Simulation summary

HSE06 predicts that YAlO3 (Pnma, orthorhombic) has a bulk modulus K of 210 GPa. In the lab, YAlO3 (Pnma) shows a bulk modulus of 200.4 GPa.

PBEsol predicts that a (010)-oriented surface of MgPd3P (P2_1/m, monoclinic) (slab thickness = 7.8 Å) has a theoretical band gap of 0.00 eV.

r²SCAN+D3(BJ) predicts that a neutral S antisite on the Se site (site 7 of 7) in V2Pt2SSe7 (Pm, monoclinic) (24-atom supercell, referenced to the pure elements) has a formation energy E_f of -0.15 eV.

HSE06 gives a neutral Al vacancy (site 3 of 5) in Ga3Al5PAs7 (Pm) (32-atom cell) a theoretical widest band gap in the vicinity of the Fermi level of 1.587 eV and a theoretical energy separation between the highest filled and lowest empty states of 0.000 eV.

r2SCAN predicts that a (110)-oriented surface of RbInPo (Cmcm, orthorhombic) (slab thickness = 8.9 Å) has a theoretical band gap of 0.50 eV.

r2SCAN gives ScMn3S4 (Pm-3m) (remark: not the ground state) a heat of formation of -1.33 eV atom⁻¹.

SG4 gives the (11-20) surface of La2IrAg (R-3m) (8.4 Å film) (remark: doubtful: it includes the strain energy of another functional's geometry) a surface energy σ of 0.98 J/m2.

r2SCAN predicts that a neutral Fe antisite on the vanadium site in VFe6Ir (P4/mmm, tetragonal) (32-atom supercell) (remark: doubtful) has an average outward relaxation of the first-neighbor shell around the defect of -0.015 angstrom and a largest atomic shift in the host crystal of 0.016 angstrom.

HSE06 predicts that a (001)-oriented surface of TaRh (P4/nmm, tetragonal) (slab thickness = 11.9 Å) (remark: doubtful: it includes the strain energy of another functional's geometry) has a surface energy σ of 3.01 J/m2.

r2SCAN gives Au substituting for Cu (next to 6 Ag and 6 Cu) in Ag2Cu7 (R-3) (1 in 28) a DOS within ~0.4 eV of E_F of 0.284 states/eV per atom.

PET-OMat-S (machine-learned potential) gives a neutral vacancy on the Te sublattice (site 1 of 8) in MgCd5Hg2Te8 (Pm, monoclinic) (32-atom supercell, referenced to the pure elements) a formation energy E_f of 0.10 eV.

r2SCAN gives a neutral Hf vacancy (next to 3 N) in Hf8Ga2C3N3 (P-3m1) (48-atom cell) an average outward relaxation of the first-neighbor shell around the defect of 0.110 angstrom and a largest atomic shift in the host crystal of 0.466 angstrom.

HSE06 gives YScN2 (R3m, rhombohedral) a theoretical widest band gap in the vicinity of the Fermi level of 0.902 eV and a theoretical energy separation between the highest filled and lowest empty states of 0.902 eV.

r2SCAN gives a neutral Mg antisite on the Ru site in Mg2RuSn (P6_3/mmc, hexagonal) (32-atom supercell, referenced to the pure elements) a formation energy E_f of 0.77 eV.

PET-OMat-S (machine-learned potential) predicts that MoNiAu2 (P4mm, tetragonal) (remark: without LO-TO splitting) has a highest phonon wavenumber at q = 0 (without LO–TO splitting) of 237 1/cm.

HSEsol predicts that FeZn2 (I4_1/amd, tetragonal) has a theoretical band gap of 0.00 eV.

evGW0@r²SCAN gives H2CdO2 (Cm) a theoretical widest band gap in the vicinity of the Fermi level of 3.879 eV and a theoretical energy separation between the highest filled and lowest empty states of 3.879 eV. In the lab, H2CdO2 (P-3m1) shows a band gap of 4.45 eV (nanostructure, 40 nm, optical absorption).

PBEsol+SOC gives P incorporated on the Se sublattice (site 2 of 3) in ordered ReS0.5Se1.5 (P-1, triclinic) (substitution level 1/18) a total spin moment per cell of 0.981 μB, a max. atomic spin moment m_s of 0.234 μB and a maximum on-site orbital magnetic moment (absolute value) of 0.004 μB.

optB88-vdW predicts that a neutral Zr-on-Hf antisite in Hf2ZrPd9 (P4/mmm) (24-atom cell, from the pure elements) (remark: doubtful: it includes the strain energy of another functional's geometry) has a formation energy E_f of 0.28 eV.

LDA predicts that the (001) surface of VCr3 (Cmcm) (4.0 Å film) (remark: doubtful: it includes the strain energy of another functional's geometry) has a surface energy σ of 3.43 J/m2.

PBEsol+DMFT predicts that Ag2B2MnO6 (R-3, rhombohedral) has a highest long-lived on-site d-electron moment in the paramagnetic (PM) phase of 2.980 μB and a largest instantaneous d-electron local moment of 3.160 μB.

PBEsol gives a (110)-oriented surface of V2Ni3 (Cmcm, orthorhombic) (slab thickness = 8.3 Å) an electron work function of 3.97 eV.

HSE06 gives a (010)-oriented surface of RhAsS (Pca2_1, orthorhombic) (slab thickness = 11.5 Å) a surface energy σ of 1.59 J/m2.

HSE06 predicts that a neutral interstitial Xe atom in SrAg2Al3 (P6/mmm, hexagonal) (36-atom supercell) has a DOS within ~0.4 eV of E_F of 0.252 states/eV per atom.